Computed values

CoFe3 [#123] by r2SCAN+rVV10 → surface energy of the lowest termination of the easiest face 2.97 J/m², work function of the lowest termination of the easiest face 4.99 eV
Y4CO3 [#13] by r²SCAN → volume 15 Å³/atom
WO9S2 [#14] by r²SCAN → volume 15 Å³/atom [lab value: volume 13.77 Å³/atom (153 K, diffraction)]
LaTe3 [Cmcm] by r2SCAN+rVV10 → magnetic moment 0.0 μB/atom
Ti5Si3 [I4/mcm] by PBEsol → density 4.53 g/cm³, energy above competing phases 23 meV/atom, states at Fermi level 0.65 per eV per atom [lab value: Ti5Si3 (hexagonal, P63/mcm): density 4.32 g/cm³ (theoretical density)]
langasite-type NbGa3Ca3Si2O14, neutral O-site vacancy (V_O), at the O-rich extreme by HSE06 → formation energy 4.8 eV
delafossite CrCuO2 by r2SCAN+U → bulk modulus 170 GPa [lab value: bulk modulus 156.7 GPa (powder, high-pressure X-ray diffraction)]
monoclinic TaLaO4, interstitial Co (Co_i) by r2SCAN, against HSE06's band edges → defect's donor level, below the conduction-band bottom 0.96 eV, defect's deepest level, from the nearer band edge 1.97 eV, defect's acceptor level, above the valence-band top 4.06 eV
δ-Ni3Nb by r2SCAN+rVV10 → density 9.36 g/cm³, energy above competing phases -82 meV/atom, cohesive energy 5.66 eV/atom, states at Fermi level 0.62 per eV per atom
BeCu2GeSe4 [#82] by r2SCAN+rVV10 → shear modulus 37 GPa, Young's modulus 94 GPa
niccolite (NiAs) by r²SCAN → volume 14 Å³/atom [lab value: volume 14.07 Å³/atom (diffraction)]
Hg7Cd24WTe32 [P222] by r2SCAN+rVV10 → density 6.29 g/cm³, energy above competing phases 63 meV/atom, cohesive energy 2.33 eV/atom, states at Fermi level 0.02 per eV per atom
Ti6Ge5 [#72] by r2SCAN, quasi-harmonic to first order → mean linear thermal expansion at 300 K by r2SCAN 10.3 10⁻⁶/K, mean linear thermal expansion from 300 to 1000 K by r2SCAN 11.0 10⁻⁶/K, mean Grüneisen parameter at 300 K by r2SCAN 1.71, thermal pressure coefficient at 300 K by r2SCAN 4.16 MPa/K, thermal expansion along a at 300 K by r2SCAN 5.8 10⁻⁶/K, thermal expansion along b at 300 K by r2SCAN 9.3 10⁻⁶/K
VSbO5 [#62] by r2SCAN+U → density 3.75 g/cm³, energy above competing phases 26 meV/atom
PbSr3O4 [#31] by r²SCAN → shear modulus 45 GPa, Young's modulus 115 GPa
Sr2Sb2O7 [#2] by HSE06 → calculated band gap 3.6 eV [lab value: Sr2Sb2O7 (Imma): band gap 3.86 eV]
Ga3Ba4Si [#25] by r²SCAN → largest atomic moment 0.10 μB, magnetisation 0.00 T, size of the spin polarisation at Fermi level 0.00 %, lead of parallel spins over the best other order -11 meV per magnetic atom
Y2Ge [#189], (11-21) face by PBEsol → surface energy 1.1 J/m2
Ir16TiCa7O48 [#12], (001) face by r²SCAN → work function 5.8 eV
AgCu2Pd2Y [#44], (103) face by r²SCAN → surface energy 1.6 J/m2
SrCu2O4 [I41/a] by r²SCAN → shear modulus 48 GPa, Young's modulus 126 GPa
Mg3V4P6O24 [#2] by r2SCAN+U → formation energy -2.7 eV/atom
Ni3SrB [#74] by r2SCAN+rVV10 → shear modulus 52 GPa, Young's modulus 135 GPa
AlFe4Zr [#216], (211) face by r²SCAN → surface energy 2.2 J/m2
ZrSb [#198], (210) face by r²SCAN → surface energy 1.2 J/m2
RuCs2O4 [#62] by a learned potential, on slabs that it relaxed and DFT didn't → mean surface energy of the equilibrium shape, from slabs that a learned potential relaxed and DFT didn't 0.29 J/m², share of the equilibrium shape on its main form of face, from slabs that a learned potential relaxed and DFT didn't 22 %, flatness of the equilibrium shape, from slabs that a learned potential relaxed and DFT didn't 1.11, elongation of the equilibrium shape, from slabs that a learned potential relaxed and DFT didn't 1.04, sphericity of the equilibrium shape, from slabs that a learned potential relaxed and DFT didn't 0.962
Ga2CaS4 [#14] by HSE06 → volume 23 Å³/atom [lab value: volume 22.55 Å³/atom (270 K, diffraction)]
Mg3ZnS4 [P-43m] by G₀W₀@r2SCAN → calculated excess of the least direct gap over the band gap by G0W0, before the exciton 0.00 eV
pyrochlore Sn2La2O7, (331) face by r²SCAN (remark: may be polar) → surface energy 1.4 J/m2
Ag4SiO4 [P42/n], start: HSE06 by GW (G₀W₀@HSE06) → calculated band gap 2.7 eV
CaGe2O5 [#2] by r²SCAN → binding energy of a hydrogen-like donor 51.2 meV, orbital radius of a hydrogen-like donor 12.4 Å, static permittivity that screens a point charge 11.3
hexagonal FeBaO3 by r²SCAN → formation energy -2.2 eV/atom